Computed values

When Ta_Hf in Ge1 Hf2 Si1 Te2 (P-4m2) (1 out of 8) is calculated with PBE, the density of electronic states g(E) within roughly 0.4 eV on either side of the Fermi level is 0.240 states/eV per atom.
We ran PBE on the Th2S3-type Ti2O3 (100) surface (film thickness 11.8 Å) and found that its specific surface energy is 1.18 J m-2.
We ran PBE on ordered GaP0.2As0.8 (R3m) and found that its a is 4.028 Å and its c is 49.34 Å.
We ran PBEsol on Al1 As2 Ga4 In1 P4 (Cm) and found that its calculated lowest direct bandgap is 1.188 eV.
We ran PBEsol on neutral V_Si (site 6 of 13) in Ge1 Si13 (R3m) (42-atom simulation cell) and found that its average displacement of first-nearest-neighbor atoms away from the defect site is -0.499 Å and its maximum change in position of a host atom is 1.210 Å.
When Hf3Zr3N6SO2 (Cm) is calculated with r2SCAN, the mh* (harmonic average over directions) is 0.690 m_e and the ΔE_mix vs. Cm HfZrN2O and Cm HfZrN2S is 65.53 meV per atom.
We ran WC on ordered Mg2Si0.25Ge0.75 (Pm-3m) and found that its average volume per atom is 21.7 Å³ per atom.
When Bi2 Mn1 Te4 (R-3m) is calculated with PET-OMat-S+D3(BJ) (machine-learned potential), the average volume per atom is 30.7 Å³ per atom. Experimentally, it has a volume of 31.69 Å³/atom (diffraction).
When a two-dimensional crystal of C1 Ge1 (P6_3/mmc) (1 monolayer) is calculated with HSE06, the E_vac − E_VBM is 5.27 eV.
We ran r2SCAN on the O3 Sc2 (100) surface (C2/m) (film thickness 11.3 Å) and found that its average nearest-neighbor distance is 2.043 Å, its slab thickness between the outermost nuclei is 9.896 Å and its closest atom–atom distance is 1.997 Å.
When a sheet of 2H-WSSe (P63mc) (1 layer) is calculated with PBE+D3(BJ) (remark: doubtful), the CBM depth below vacuum is 3.23 eV.
We ran PBE on the ilmenite-type NiTiO3 (0001) surface (film thickness 4.6 Å) and found that its average nearest-neighbor distance is 1.828 Å, its slab thickness between the outermost nuclei is 3.339 Å and its closest atom–atom distance is 1.773 Å.
When a neutral Hf-on-Zr antisite in Hf3Zr2N5 (C2/m) (30-atom cell) is calculated with PBEsol, the average displacement of first-nearest-neighbor atoms away from the defect site is -0.038 Å and the maximum change in position of a host atom is 0.042 Å.
We ran SevenNet-l3i5 (machine-learned potential) on neutral I_i in Br1 I1 Ni1 (R3m) (pure-element reservoirs, 24-atom supercell) (remark: doubtful: it includes the strain energy of another functional's geometry) and found that its E_f is 2.33 eV.
When Au1 Ge1 Sc1 (P6_3mc) is calculated with PBEsol, the a is 4.315 Å, the c is 6.792 Å, the calculated density is 9.538 g/cm^3, the average nearest-neighbor distance is 2.662 Å and the closest atom–atom distance is 2.580 Å. Experiment gives it a = 4.308, c = 6.846 Å (X-ray diffraction).
When Cd1 F6 Pt1 (R-3) is calculated with HSE06, the calculated width of the largest electronic gap close to EF is 4.429 eV and the calculated energy separation between the highest filled and lowest empty states is 4.429 eV.